Simulation summary

| crystal | space group | case | theory | remark | calculated lowest direct bandgap [eV] | experiment |
|---|---|---|---|---|---|---|
| In2AlAs2Sb | Cm | (010) surface, 4.3 Å film | HSE | - | 2.135 | - |
| HgAsP | R3m | (11-20) surface, 7.0 Å film | r²SCAN | - | 0.290 | - |
| MgSn2As2 | R-3m | (11-20) surface, 4.0 Å film | SG4 | doubtful: the gap is so narrow that the bands may be crossed or inverted | 0.131 | - |
| MgLa2O4 | No. 64 | (1 1 0) slab, t_film = 12.5 Å | HSE | - | 4.440 | - |
| InAl4P2As3 | Imm2 | (100) surface, 6.0 Å film | HSE | - | 1.189 | - |
| Sr2Sn3O8 | C2/m | (110) surface, 16.7 Å film | HISS | - | 4.524 | - |
| Cd5STe4 | No. 44 | - | r²SCAN | - | 0.963 | - |
| Ca3InN3 | Cmcm | (001) surface, 12.5 Å film | GGA-PBEsol | - | 0.318 | - |
| laurionite-type SrHOI | - | - | HSE | - | 4.799 | - |
| MgZn3Te4 | No. 156 | - | GAM | - | 1.420 | MgZn3Te4 (alloy, F-43m): band gap = 2.4 eV (UV-vis-NIR transmittance) |
| Pb4SSe2Te | No. 160 | (11-20) slab, t_film = 10.8 Å | revTPSS | - | 0.995 | - |
| Hf5S6Se4 | No. 12 | - | HISS | - | 2.010 | - |
| wolframite-type GaTaO4 | - | (0 0 1) slab, t_film = 7.4 Å | GGA-PBEsol | - | 2.964 | - |
| AlNbC2 | No. 166 | (11-20) slab, t_film = 6.2 Å | mBEEF | doubtful: the gap is so narrow that the bands may be crossed or inverted | 0.498 | - |
| Rb2HfF6 | No. 164 | (11-20) slab, t_film = 6.1 Å | N12-SX | - | 7.976 | - |
| MgZrIrAl | F-43m | (110) surface, 4.5 Å film | HSE | - | 0.468 | - |
| NaHF2 | Pnnm | (001) surface, 10.3 Å film | BLYP | - | 6.643 | - |
| scheelite-type CsTcO4 | I41/a | (100) surface, 9.0 Å film | HSE12s | - | 4.755 | - |
| LaZrSbO6 | No. 149 | (11-20) slab, t_film = 10.8 Å | HSE12s | - | 4.814 | - |
| MgSnZn2O4 | No. 8 | (0 1 0) slab, t_film = 8.4 Å | HSE12 | doubtful: the cells may differ in a second way, such as a distortion that only some of them made, so their differences needn't come from the stated change | 2.208 | - |
| YHOS | No. 11 | (0 1 0) slab, t_film = 5.8 Å | HSE | - | 3.842 | - |
| MgTl2Cl4 | No. 12 | (1 1 0) slab, t_film = 10.8 Å | HSE | - | 4.692 | - |
| InGa3PAs3 | No. 1 | - | r2SCAN+D3(BJ)-ATM | - | 0.724 | - |
| BeP2 | No. 14 | (1 0 0) slab, t_film = 7.9 Å | GGA-PBEsol | - | 1.151 | - |